First-principles data

With LAK, we obtain for LiNbO3-type InFeO$_3$ (+2% biaxial strain in the (11-20) plane) (remark: not the ground state) a maximum site-projected spin moment of 4.165 μB.

Calculations on trigonal WVS₃Se [P3m1] with HSE yield a maximum site-projected spin moment of 1.025 μB.

Calculations on a sheet of titanium trifluoride with r²SCAN yield a maximum site-projected spin moment of 0.908 μB.

With GGA-PBEsol, we obtain for tetragonal CsCuVN₂ [P-4m2] (remark: doubtful) a maximum site-projected spin moment of 0.341 μB.

With PBE+U, we obtain for zincochromite (zinc chromite) (spins alternating (001) planes) a maximum site-projected spin moment of 2.815 μB.

With GGA-PBE, we obtain for manganese sulfide [R$\bar{3}$m, rhombohedral] a maximum site-projected spin moment of 4.077 μB. Measurements on MnS (Fm-3m) find an ordered moment of 4.54 μB (powder, for Mn, 4.2 K, neutron diffraction).

Calculations on the lithium vanadium iron oxide Li$_3$V$_4$FeO$_{12}$ [C2, monoclinic] with PBE+U yield a maximum site-projected spin moment of 4.290 μB.

Calculations on spinel CdCr2O4 [Fd-3m] with rSCAN yield a maximum site-projected spin moment of 2.907 μB.